Simulation summary

Within r2SCAN, Ba3IrO6 (C2/m) is found to have a mean atomic volume of 17 A^3/atom.
Within r2SCAN's bands fitted to HSE06's (with spin-orbit coupling), Ba2PtB10 (Pbam) (temperature: 300, bands: hse06, doping: 20) is found to have a band gap (+) or band overlap (−) of the band structure used, in HSE06 with SOC of 0.18 eV.
Within r2SCAN, beta-NiS is found to have a calculated density of 5.43 g/cm^3, an energy relative to competing phases of 32 meV per atom, an atomization energy per atom of 4.26 eV per atom and a DOS at the Fermi level of 0.38 per eV per atom. Experimentally, it has a density of 5.5 g/cm³ (millerite, specific gravity) and a cohesive energy of 4.12 eV per atom (millerite).
The (211) surface of CaAg9Al2 (I41/amd) was studied in r2SCAN, where its specific surface energy equals 1.0 J m⁻².
Fe5GeB2 (I4/mcm) was studied in r2SCAN, where its formation enthalpy equals -0.2 eV per atom.
Within r2SCAN+rVV10, 2H-SiC (21-30) is found to have a specific surface energy of 3.1 J m⁻². In experiments on SiC (phase not stated), the mean surface energy is 2.8 J/m² (ceramic).
Heusler Co2FeSi (331) was studied in r2SCAN, where its E_vac − EF equals 4.4 eV.
The (001) surface of CdSbAs (C2) was studied in r2SCAN+rVV10, where its specific surface energy equals 0.5 J m⁻².
Within HSE06, Li2ZnGeS4 (I-42m) is found to have a theoretical electronic band gap of 3.4 eV. When Li2ZnGeS4 (β, monoclinic, Pc) is measured, the band gap is 3.49 eV.
Within optB86b-vdW, GaSI (Pca21) is found to have a theoretical electronic band gap of 2.0 eV.
Within HSE06, Cu2MgSnTe4 (I-42m) is found to have a theoretical electronic band gap of 0.8 eV.
Within HSE06, NbV3O8 (Cm) is found to have a formation enthalpy of -2.7 eV per atom.
Within r2SCAN, Mg2VO4 (I41/amd) is found to have a mean atomic volume of 10 A^3/atom.
Within r2SCAN, Fe4Pt5 (I4/mmm) (remark: the magnetic order is undecided) is found to have a total magnetic moment per atom of 1.7 μ_B/atom.
LiPbCl3 (130) (Cmcm) was studied in r2SCAN+rVV10, where its specific surface energy equals 0.3 J m⁻².
Within r2SCAN, Na2BO2(OH) (Pnma) is found to have a modulus of rigidity (G) of 15 GPa and a modulus of elasticity of 42 GPa.
Within r2SCAN, Sn3Se3S (P21/m) is found to have a theoretical electronic band gap of 0.7 eV.
LaSnBi (151) (Cmcm) was studied in r2SCAN, where its E_vac − EF equals 3.6 eV.
Within r2SCAN, intrinsic part, bands filled at 300 K, CaGeN (P4/nmm) is found to have a spin-Hall conductivity (SHC) at the r²SCAN level of 51 ħ/e S/cm and a collinear spin Hall conductivity from r2SCAN with spins parallel to the spin current of 81 ħ/e S/cm.
TaTe4 (P4/mcc) was studied in r2SCAN+rVV10, where its bulk modulus B0 equals 43 GPa.
CaAlSiN3 (Cc) was studied in diffusion Monte Carlo on cohesion (with LDA's fixed nodes), where its atomisation energy per atom calculated with diffusion QMC equals 5.613 eV per atom.
V3Cr2 (I4/mmm) was studied in r2SCAN, where its total magnetic moment per atom equals 0.2 μ_B/atom.
Within r2SCAN+U, CaFeO(AsO4) (P212121) is found to have a mean atomic volume of 13 A^3/atom.
VO2 (C2) was studied in HSE06, where its mean atomic volume equals 11 A^3/atom. When VO2 (P21/c) is measured, the volume is 9.79 Å³/atom (diffraction).
TiVGaC (P-3m1) was studied in r2SCAN, quasi-harmonic to first order, where its r²SCAN linear thermal expansion coefficient αc at 300 K equals 5.7 10⁻⁶/K.
KBaMn4P4 (Cmmm) was studied in r2SCAN, where its bulk modulus B0 equals 45 GPa.
Within r2SCAN, wurtzite GaAs is found to have a modulus of rigidity (G) of 47 GPa and a modulus of elasticity of 116 GPa. Experimentally, GaAs (F-43m) has a shear modulus of 46.6 GPa and a Young's modulus of 117 GPa.
HfAl4C4 (P-3m1) (plane: (0 0 1), along: 1 0 0) was studied in r2SCAN, where its τ_ideal on (001) along [100] equals 19.87 GPa and its γ at τ_max equals 22 %.
Within r2SCAN, TiCoSi (Pnma) (NM calculation) is found to have a formation enthalpy of -0.8 eV per atom.
BaSF (Cmce) was studied in r2SCAN, where its bulk modulus B0 equals 52 GPa.
PdSe2I6 (P-1) was studied in optB86b-vdW, where its mean atomic volume equals 35 A^3/atom.
Ti5Mn7 (P-3m1) (j: 1.0, double counting: fixed, bands: pbesol, kelvin: 600) was studied in PBEsol+DMFT at 600 K with J = 1 eV and a fixed double counting, where its smaller of the magnetic-ion shares of the valence and conduction band edge states in DMFT, taken as 0 when no gap exists or a wide band sets it equals 0.00 %.